DFT results

Compound & Symmetry & System & Functional & Result & experimental value \\
\hline
Co₅NiO₈ & F4̄3m & - & DFT (r2SCAN) & calculated VBM–CBM gap 0.0 eV & - \\
SrSnO3 & Imma & +1% biaxial strain in the (100) plane & hybrid DFT (HSE06) & calculated VBM–CBM gap 3.3 eV & unstrained SrSnO3 (orthorhombic perovskite, Pnma): band gap 4.27 eV (indirect) \\
delafossite CuInO₂ & - & under uniaxial strain of -1% in the [11̄00] direction & DFT (PBEsol) & lattice constant a 3.288 angstrom; c 17.35 angstrom; density ρ 6.411 g cm⁻³; mean nearest-neighbour (NN) spacing 1.913 angstrom; smallest first-neighbour distance of oxygen 1.825 angstrom; longest O–neighbour distance in the first coordination sphere 1.825 angstrom & unstrained CuInO2 (3-layer polytype, R-3m): a = 3.29, c = 17.39 Å (powder) \\
MgHg₂Zn₃Te₆ & Pmm2 & pressurized to 3 GPa & DFT (PBEsol) & calculated smallest valence-to-conduction band gap at the same k-point 0.686 eV & - \\